{"compound": "HfFeTe2", "space_group": "P3m1", "method": "DFT-r2SCAN", "remark": "the magnetic order is undecided", "magnetic moment [μB per atom]": 0.00}
{"compound": "copper oxoselenite", "space_group": "P41", "method": "r²SCAN+U", "magnetic moment [μB per atom]": 0.00, "observed": "Cu2O(SeO3) (P213): saturation moment per atom 0.1429 μB (single crystal, 2 K, SQUID magnetometry)"}
{"compound": "V2InO6", "space_group": "P21/m", "method": "DFT-r2SCAN", "density [g/cm³]": 5.35, "energy above competing phases [meV/atom]": 50, "cohesive energy [eV/atom]": 5.55}
{"compound": "V4O10H", "space_group": "Aem2", "method": "r²SCAN+U", "calculated least direct gap [eV]": 0.85}
{"compound": "W6Zr5B6", "space_group": "P21/m", "system": "NSP calculation", "method": "DFT-r2SCAN", "calculated band gap [eV]": 0.00}
{"compound": "Zn2Hf3(103) surface", "space_group": "I4/mmm", "method": "DFT-r2SCAN", "surface energy [J/m²]": 2.06}
{"compound": "Cu2GeO5", "space_group": "P21/m", "method": "DFT-r2SCAN", "density [g/cm³]": 4.80, "energy above competing phases [meV/atom]": 146, "cohesive energy [eV/atom]": 4.16, "states at Fermi level [per eV per atom]": 0.19}
{"compound": "Cr3Si-type NiV3", "method": "DFT-r2SCAN", "shear modulus [GPa]": 105, "Young's modulus [GPa]": 269}
{"compound": "RhVO4", "space_group": "P43", "method": "DFT-r2SCAN", "magnetic moment [μB per atom]": 0.00}
{"compound": "Ga2MgC2", "space_group": "P3", "method": "DFT-r2SCAN", "density [g/cm³]": 4.21, "energy above competing phases [meV/atom]": 44, "cohesive energy [eV/atom]": 4.57, "states at Fermi level [per eV per atom]": 0.17}
{"compound": "Hf2NbO6", "space_group": "P21/c", "system": "no spin", "method": "DFT-r2SCAN", "volume [Å³ per atom]": 11.3}
{"compound": "ZnGeSiO5", "space_group": "P2/c", "method": "DFT-r2SCAN", "magnetic moment [μB per atom]": 0.00}
{"compound": "TaAgSb2Te6", "space_group": "P3", "method": "r²SCAN+rVV10", "formation energy [eV per atom]": -0.15}
{"compound": "VBaSe4", "space_group": "P31c", "system": "NSP calculation", "method": "DFT-r2SCAN", "density [g/cm³]": 5.36, "cohesive energy [eV/atom]": 4.02, "states at Fermi level [per eV per atom]": 0.775}
{"compound": "La2PdIrO6", "space_group": "P-1", "method": "DFT-r2SCAN", "formation energy [eV per atom]": -2.23}
{"compound": "CaSrSi2F12", "space_group": "P2", "method": "G₀W₀@r²SCAN", "calculated excess of the least direct gap over the band gap by G0W0, before the exciton [eV]": 0.00}
{"compound": "ZrSrBaO4", "space_group": "P-421m", "method": "DFT-r2SCAN", "formation energy [eV per atom]": -3.39}
{"compound": "VRu2O5", "space_group": "Cmcm", "method": "r²SCAN+U", "density [g/cm³]": 5.90, "energy above competing phases [meV/atom]": 203, "states at Fermi level [per eV per atom]": 0.21}
{"compound": "zircon-type scandium orthoarsenate", "space_group": "I41/amd", "method": "diffusion Monte Carlo on cohesion (with LDA's fixed nodes)", "cohesive energy by diffusion Monte Carlo [eV per atom]": 5.58}
{"compound": "TaAg2SbO6", "space_group": "P21/c", "method": "r²SCAN+rVV10", "formation energy [eV per atom]": -1.71}
{"compound": "GeS2", "space_group": "Ibam", "system": "no spin", "method": "r²SCAN+rVV10", "calculated band gap [eV]": 2.17, "observed": "GeS2 (phase not stated): band gap 3.4 eV"}
{"compound": "IrAlMgNaO6", "space_group": "R3", "method": "r²SCAN+rVV10", "shear modulus [GPa]": 74, "Young's modulus [GPa]": 190}
{"compound": "MgAuScSiS4", "space_group": "C2/m", "method": "r²SCAN+rVV10", "density [g/cm³]": 3.62, "energy above competing phases [meV/atom]": 219, "cohesive energy [eV/atom]": 4.50}
{"compound": "Ba3O2(O2)", "space_group": "C2/m", "method": "DFT-r2SCAN", "density [g/cm³]": 5.79, "energy above competing phases [meV/atom]": 14, "cohesive energy [eV/atom]": 4.95}
{"compound": "KFeO2", "space_group": "Pnnm", "method": "r²SCAN+U", "formation energy [eV per atom]": -1.69, "observed": "KFeO2 (Pbca): formation enthalpy -691 kJ/mol, or -1.79 eV/atom (298 K, thermochemical tables)"}
{"compound": "Nb12Li7O24", "space_group": "P-1", "method": "DFT-r2SCAN", "shear modulus [GPa]": 72, "Young's modulus [GPa]": 180}
{"compound": "MnCrVO6", "space_group": "Pc", "method": "r²SCAN+U", "bulk modulus [GPa]": 205}
{"compound": "platinum monoboride", "space_group": "P63/mmc", "method": "DFT-r2SCAN", "centre of the filled Pt d states [eV]": -4.41}
{"compound": "FeCoNiCuSr2N4", "space_group": "P4mm", "method": "DFT-r2SCAN", "formation energy [eV per atom]": -0.39}
{"compound": "VLu2O5", "space_group": "P21/m", "method": "r²SCAN+U", "density [g/cm³]": 7.94, "energy above competing phases [meV/atom]": 7}
{"compound": "ZnNi3S4", "space_group": "Cmc21", "method": "r²SCAN+rVV10", "formation energy [eV per atom]": -0.55}
{"compound": "CuLaSi", "space_group": "Pmma", "system": "NSP calculation", "method": "DFT-r2SCAN", "volume [Å³ per atom]": 21.5, "observed": "CuLaSi (P63/mmc): volume 21.41 Å³/atom (diffraction)"}